compound	symmetry	system	experimental value	method	remark	result
C15 HfFe$_{2}$	-	Mn incorporated on the Fe sublattice, sublattice concentration 1/16	-	r²SCAN	doubtful: it includes the strain energy of another functional's geometry	substitution energy 0.17 eV
Sc$_{2}$AlGa$_{3}$As$_{6}$	#157	-	-	PET-MAD-S 1.6 (machine-learned potential)	-	bulk modulus B 63 GPa
GaAlO$_{3}$	#155	neutral O monovacancy (site 2 of 2), 40-site supercell, all Δμ = 0 relative to the elemental phases	-	PBE+D3	doubtful: it includes the strain energy of another functional's geometry	defect formation enthalpy ΔH$_{f}$ 4.85 eV
Pt$_{2}$S$_{2}$SeTe	#8	(010) surface, 3.8 Å thick layer	-	GGA-PBE	doubtful: it includes the strain energy of another functional's geometry	specific surface energy 0.66 J/m2
CoNiSi$_{4}$	#12	-	-	GGA-PBE	-	a 6.594 Å; b-axis length 3.795 Å; c lattice constant 6.605 Å; ρ$_{calc}$ 4.901 g/cm³; mean nearest-neighbour (NN) spacing 2.311 Å; mean interatomic distance between nickel and its 8 nearest neighbouring atoms 2.349 Å
GeSi3	Pmc21	(010) surface, 20.1 Å film, hydrogen-capped	-	HSE06@PBE	-	calculated band gap 1.19 eV
GeSb$_{2}$Se$_{4}$	#160	-	-	r²SCAN	doubtful	electron effective mass 0.19 m₀
Rb$_{3}$KH$_{2}$F$_{2}$	#139	neutral F monovacancy, supercell of 32 atoms	-	r²SCAN	-	net spin magnetisation per cell 1 μ_B; largest single-site spin moment (m$_{max}$) 0.017 μ_B
BaMgC$_{2}$O$_{6}$	#166	(11$\bar{2}$0) surface, 7.6 Å thick layer	-	PBE+D3(BJ)	-	electron affinity (EA) 2.56 eV
Ti2P	P31m	S substituting for P (site 2 of 2), 1 in 9	-	GGA-PBEsol	-	a 6.552 Å; c lattice constant 3.455 Å; average distance from the impurity site to the 9 nearest atoms 2.583 Å; change in average atomic volume -0.367 %
CrB-type CaSi	Cmcm	(001) surface, 11.7 Å film	-	GGA-PBEsol	doubtful	density of electronic states g(E) within roughly 0.2 eV on either side of the Fermi level 0.234 states/eV per atom
SnSi$_{2}$	#119	Al incorporated on the Sn sublattice, sublattice concentration 1/10	-	GGA-PBEsol	-	calculated energy of the lowest unoccupied state relative to the highest occupied state 0.000 eV
Rb$_{2}$S	-	(111)-oriented slab, thickness ≈ 9 Å, Cs substituted for the outermost Rb	-	WC	-	VBM depth below vacuum 2.15 eV
RuCo$_{2}$	#164	(0001) surface, 6.2 Å thick layer	-	GGA-PBE	-	spin polarization around the Fermi energy -24.48 %; largest single-site spin moment (m$_{max}$) 1.420 μ_B
HfMoSi$_{2}$C$_{4}$	#156	neutral Si monovacancy (site 1 of 2), supercell of 32 atoms	-	LAK	-	density of electronic states g(E) within roughly 0.4 eV on either side of the Fermi level 0.297 states/eV per atom
Fe$_{6}$Sn$_{3}$SiGe$_{2}$	#156	-	-	PET-OMat-S (machine-learned potential)	-	ΔH$_{f}$ -0.04 eV per atom
HfZrTiGeO$_{8}$	#16	-	-	r2SCAN+rVV10	doubtful	electron effective mass 2.58 m₀
TiS$_{3}$	#11	-	a = 4.948, b = 3.379, c = 8.748 Å (single crystal, single-crystal X-ray diffraction, on the paper's own axes), density 3.25 g/cm³ (x-ray)	PBE+D3(BJ)	-	a 4.898 Å; b-axis length 3.373 Å; c lattice constant 8.668 Å; ρ$_{calc}$ 3.366 g/cm³; mean nearest-neighbour (NN) spacing 2.247 Å; angle β between the conventional lattice vectors a and c 97.13 degrees
InGaSeTe	-	two-dimensional crystal	-	GGA-PBE	doubtful	VBM depth below vacuum 5.07 eV
Ru$_{2}$GeSi	-	(100)-oriented slab, thickness ≈ 10 Å, Pb substituted for the outermost Ge	-	GGA-PBEsol	-	density of electronic states g(E) within roughly 0.2 eV on either side of the Fermi level 0.849 states/eV per atom
Ga$_{3}$AlAs$_{2}$Bi$_{2}$	#156	neutral antisite Ga on the Al sublattice, 32-site supercell, all Δμ = 0 relative to the elemental phases	-	PBEsol+D3	doubtful: it includes the strain energy of another functional's geometry	defect formation enthalpy ΔH$_{f}$ 0.15 eV
HfZrSn$_{2}$S$_{8}$	#6	two-dimensional crystal, 1-layer	-	r2SCAN+D3(BJ)	-	VBM depth below vacuum 6.94 eV
calcite CaCO$_{3}$	#167	Cl incorporated on the O sublattice, sublattice concentration 1/24	-	r²SCAN	-	net spin magnetisation per cell 1 μ_B; largest single-site spin moment (m$_{max}$) 0.214 μ_B
theta-CuGa$_{2}$	#123	Fe incorporated on the Cu sublattice, sublattice concentration 1/8	-	r²SCAN	doubtful: it includes the strain energy of another functional's geometry	substitution energy 0.41 eV
GeSi7	P3m1	Bi substituting for Ge, 1 in 4	-	GFN1-xTB (tight binding)	-	calculated energy of the lowest unoccupied state relative to the highest occupied state 0.000 eV
WTiSe$_{2}$Te$_{2}$	#156	neutral antisite W on the Ti sublattice, supercell of 24 atoms	-	DFT-LDA	doubtful: the average over energy may be far from the value at the Fermi level itself, and can even change the other way	density of electronic states g(E) within roughly 0.4 eV on either side of the Fermi level 0.455 states/eV per atom
TiAl$_{2}$	#65	(010) surface, 6.0 Å thick layer	-	GGA-PBEsol	-	specific surface energy 1.75 J/m2
TlInS2-III	P63/mmc	(11-20) surface, 5.7 Å film	-	DFT-LDA	doubtful: it includes the strain energy of another functional's geometry	specific surface energy 0.62 J/m2
MgZn	C2/m	(001) surface, 9.2 Å film	-	GGA-PBE	-	electron work function 3.69 eV
NbMoTi$_{2}$Si$_{4}$	#25	Hf incorporated on the Ti sublattice (next to 4 Mo and 6 Si), sublattice concentration 1/8	-	GGA-PBEsol	-	a 3.234 Å; b-axis length 7.927 Å; c lattice constant 4.622 Å; average distance from the impurity site to the 10 nearest atoms 2.749 Å; change in average atomic volume 1.230 %
cubic BaZrO3	Pm-3m	Ni substituting for Zr, 1 in 8	undoped BaZrO3 (Pm-3m): band gap 5.02 eV (powder, diffuse reflectance)	PBEsol0	-	calculated maximum bandgap in the neighbourhood of the Fermi energy 2.235 eV; calculated energy of the lowest unoccupied state relative to the highest occupied state 2.187 eV
ZrRuV	#189	-	-	GGA-PBE	-	atomic volume 16.9 Å³/atom